LiBiO2 (space group P4/nmm) was studied in TPSS, where its R(589 nm) equals 19.57 %, its index of refraction at 589 nm equals 2.454, its extinction coefficient k at 589 nm equals 0.523, its index of refraction at 193 nm equals 1.747 and its extinction coefficient k at 193 nm equals 1.530.
Within HSE, CdSnAs2 (space group Ama2) (+0.75% biaxial strain in the (001) plane) is found to have a D(E) averaged from about 0.4 eV below to about 0.4 eV above E_F of 0.060 states/eV per atom.
monoclinic C7Ta6Zr (space group C2/m) (+2% biaxial strain in the (001) plane) was studied in r²SCAN, where its D(E) averaged from about 0.4 eV below to about 0.4 eV above E_F equals 0.293 states/eV per atom, its strain energy equals 17.87 meV/atom and its mean in-plane stress σ_∥ (positive = tensile) equals 12.23 GPa.
Within rev-vdW-DF2, trigonal HfMoS6Sn (space group P3m1) is found to have a formation enthalpy of -0.93 eV per atom.
Within HSE, tetragonal GeN8PbSi4 (space group I-4) (+4.5% shear strain between [100] and [001]) (remark: doubtful) is found to have a hole effective mass (harmonic mean over directions) of 1.349 m_e.
cubic PtTi (space group P213) was studied in GGA-PBEsol, where its volume per atom equals 15.7 Å3/atom. Experiment gives PtTi (Pm-3m) a volume of 16.26 Å³/atom (diffraction).
Zr2SnSSe5 (space group Cm) (+0.8% biaxial strain in the (001) plane) was studied in rev-vdW-DF2, where its volume per atom equals 25.5 Å3/atom.
Within r²SCAN, MgAu5 (space group P-62m) is found to have a density ρ of 16.02 g/cm^3, a ⟨d_NN⟩ of 2.888 Å, a cell length a of 5.044 Å, a cell parameter along the c axis of 4.747 Å and an average of the 12 shortest interatomic distances from the Au site of 2.912 Å.